First-principles data

Formula	Space group	System	Theory	Remark	Cell volume per atom [Å³ per atom]	lab value
Nb5Mo3	P4/mmm	-0.8% uniaxial strain along [001]	SOGGA	-	16.4	-
Cd3Mg2S4Se	Imm2	-	r²SCAN	-	19.9	-
HfZrCoSi2	I-4m2	-	MACE-MPA-0 (machine-learned potential)	-	16.3	-
Nb3Co8Pt	P3m1	-	PBEsol	-	12.0	-
Y4Sb3Se	Pmm2	-	PET-OMat-S (machine-learned potential)	-	29.4	-
SnPbAs2	R3m	-	LDA	-	24.3	-
NaC2N3	Pnma	-	PET-OMat-S (machine-learned potential)	-	14.8	NaC2N3 (P21/c): volume = 12.49 Å³/atom (295 K, diffraction)
Ga3BP4	I-42m	at 12 GPa	PBEsol	-	15.9	-
Hf2Pt2GaBi	Pmm2	-	PET-OMat-S (machine-learned potential)	-	21.4	-
NiFe	Pm-3m	-	EAM (force field)	-	11.6	NiFe (P4/mmm): volume = 11.49 Å³/atom (diffraction)
Zr3Rh2Ga4	P-6	at 16 GPa	r2SCAN+SOC	-	15.7	-
gold(III) fluoride (AuF3)	C2/m	-	r2SCAN+D3(BJ)	-	15.2	-
cubic cesium manganese chloride	-	-	PBEsol	-	25.1	CsMnCl3 (R3m): volume = 28.11 Å³/atom (diffraction)
SbAlBr6	C2/m	-	PET-OMat-S+D3(BJ) (machine-learned potential)	-	34.4	-
Cr3Si-type Mo3Pt	-	at 20 GPa	mBEEF	-	14.2	Mo3Pt (Pm-3n) at ambient pressure: volume = 15.50 Å³/atom (diffraction)
TaRuCoGa	F-43m	+2% biaxial strain in the (111) plane	PBEsol	-	14.0	-
Y3In5	Cmmm	-	r2SCAN+SOC	-	25.6	-
Mo6Al7	R-3m	-	r²SCAN	-	14.8	-
Nb7Ni	Im-3m	-	r²SCAN	-	17.0	-
cobalt(III) oxide (Co2O3)	Ia-3	-	PBEsol	-	8.6	-
Ti2V2SiGe	I4mm	-	GAM	-	14.3	-
Zn2OCl2	Fddd	+1% uniaxial strain along [001]	r²SCAN	-	16.9	-
orthorhombic cadmium titanate	Pnma	-	HSE06	-	10.9	CdTiO3 (Pna21): volume = 11.03 Å³/atom (diffraction)
MgAl2SnO6	P-3m1	-	MACE-MPA-0+D3(BJ) (machine-learned potential)	-	11.1	-
chalcopyrite lithium indium diselenide	-	-	PBEsol	-	25.9	-
selenium dioxide (SeO2)	P4_2/mbc	-3.6% uniaxial strain along [100]	rev-vdW-DF2	-	14.5	unstrained SeO2 (P42/mbc): volume = 14.75 Å³/atom (286 K, diffraction)
Sc4Co2Cu	R-3m	-	GAM	doubtful: it relaxed to a cell whose proportions differ from the given one's by over 8%	17.9	-
Al6AsN5	P31m	-	SevenNet-l3i5 (machine-learned potential)	-	12.2	-
SrAlBi2	P4/mmm	-	TM	-	28.3	-
ZrTiTe4	P2/m	-	r2SCAN+D3(BJ)	-	28.8	-
Sr2CaPBi	P4/mmm	-	HSE06	-	35.9	-
In5Ga3N4As4	R3m	-	PBEsol	-	19.5	-